| Formula | Space group | Case | Method | Remark | Electron band mass [mₑ] | experiment |
|---|---|---|---|---|---|---|
| trigonal ordered Mg0.5Zn0.5Se | P3m1, no. 156 | - | MS2 | - | 0.16 | - |
| zinc blende aluminum arsenide | F-43m, no. 216 | - | PBEsol | - | 0.31 | electron mass = 0.71 m_e (density-of-states, X minimum) |
| hexagonal lanthana | - | under uniaxial strain of -2.4% in the [0001] direction | LAK | - | 1.24 | - |
| cubic cadmium thioaluminate (CdAl2S4) | Fd-3m, no. 227 | at the lattice parameters of ZnAl2S4 | LDA | - | 0.39 | - |
| cuprite (copper(I) oxide) | - | biaxially strained by +1% in the (001) plane | PBE+D3 | - | 0.95 | unstrained Cu2O (Pn-3m): electron mass = 0.96 m_e |
| cubic Hf3Ni4Sn4Zr | P-43m, no. 215 | - | PBEsol | - | 0.51 | - |
| chalcopyrite lithium gallium telluride | I-42d, no. 122 | at p = 0.5 GPa | optB88-vdW | doubtful | 0.20 | - |
| rhombohedral cesium hexafluoroantimonate (CsSbF6) | R-3, no. 148 | - | r2SCAN | - | 0.87 | - |
| matlockite-type BaFI | P4/nmm | - | GLLB-SC | - | 0.45 | - |
| rhombohedral CNNaO | R3m, no. 160 | biaxially strained by +1% in the (0001) plane | optB88-vdW | - | 0.65 | - |
| wurtzite ZnO | P63mc | +1.2% biaxial strain in the (0001) plane | LDA | - | 0.15 | unstrained ZnO (wurtzite, P63mc): electron mass = 0.24 m_e |
| cubic zinc telluride (ZnTe) | F-43m, no. 216 | at p = 2 GPa | LAK | - | 0.12 | ZnTe (F-43m) at ambient pressure: electron mass = 0.13 m_e |